Simulation summary

When the (100) surface plane of TiGeO$_4$ (Pmn2$_1$, #31) (slab thickness = 7.3 Å) is calculated with rigid-ion Morse (force field), the surface energy is 2.39 J/m².
We ran DFT-PBEsol on a (110) film of copper (thickness ~11 Å, Sb replacing the outermost Cu atoms) and found that its density of states N(E) averaged over approximately E$_F$ ± 0.2 eV is 0.306 states/eV per atom.
When InGaAlP$_3$ (P3m1, #156) is calculated with DFT-PBE, the calculated largest gap near E$_F$ is 1.171 eV and the calculated energy separation between the highest filled and lowest empty states is 1.171 eV.
When AuCuSnBi (P3m1, #156) is calculated with DFT-PBE, the density of states N(E) averaged over approximately E$_F$ ± 0.4 eV is 0.401 states/eV per atom.
When the (10$\bar{1}$1) surface plane of SiSn (R$\bar{3}$m, #166) (slab thickness 14.3 Å, H-passivated) is calculated with DFT-PBEsol, the workfunction is 4.01 eV.
We ran DFT-PBEsol on the neutral V$_{\mathrm{Co}}$ defect (site 2 of 2) in Co$_3$NiSi$_8$ (Cmmm, #65) (supercell size: 24 atoms) and found that its density of states N(E) averaged over approximately E$_F$ ± 0.4 eV is 0.264 states/eV per atom.
When Zr$_5$CuPb$_3$ (P6$_3$/mcm, #193) is calculated with DFT-PBE, the a-axis lattice constant is 8.784 Å and the c-axis length is 5.956 Å.
When Zr$_4$O$_4$TeS$_3$ (R3, #146) is calculated with MACE-MPA-0 (machine-learned potential), the formation energy is -2.39 eV/atom.
When HgZn$_2$SeTe$_2$ (Imm2, #44) is calculated with DFT-PBEsol, the lowest ω$_{opt}$(Γ) (< 0 if imaginary) is 28.79 cm-1.
We ran r2SCAN+D3(BJ) on the neutral Ta$_{\mathrm{i}}$ defect in TaMoSe$_4$ (P$\bar{6}$m2, #187) (24-atom simulation cell, with respect to the elemental phases) and found that its formation energy is 1.54 eV.
When the Pd$_{\mathrm{Pt}}$ defect in Pt$_2$Si$_3$ (P6$_3$/mmc, #194) (1 of 12 replaced) is calculated with DFT-r2SCAN, the density of states N(E) averaged over approximately E$_F$ ± 0.4 eV is 0.248 states/eV per atom.
When CoMnCTe (Pmn2$_1$, #31) is calculated with DFT-PBEsol, the a-axis lattice constant is 2.946 Å, the lattice constant b is 6.797 Å, the c-axis length is 5.430 Å, the density ρ is 7.744 g/cc, the average nearest-neighbor distance ⟨d$_{NN}$⟩ is 2.072 Å and the minimum interatomic distance is 1.909 Å.
When sphalerite zinc telluride is calculated with MACE-MPA-0 (machine-learned potential), the average volume per atom is 29.9 A^3/atom. Experiment gives it a volume of 28.08 Å³/atom (diffraction).
We ran PET-MAD-S 1.6 (machine-learned potential) on Si$_5$C (I$\bar{4}$m2, #119) and found that its formation energy is 0.23 eV/atom.
When the (0001) surface plane of hexagonal close-packed lanthanum (slab thickness = 6.0 Å) is calculated with DFT-r2SCAN, the workfunction is 3.28 eV. Experiment gives La (α, hexagonal, P63/mmc) a work function of 3.5 eV.
When Ag2As2S3Te2Se (Cm) is calculated with DFT-PBE, the density ρ is 4.568 g/cc, the average nearest-neighbor distance ⟨d$_{NN}$⟩ is 2.466 Å, the a-axis lattice constant is 10.60 Å, the lattice constant b is 8.196 Å, the c-axis length is 8.047 Å and the angle between the a and c axes of the conventional cell is 124.1 deg.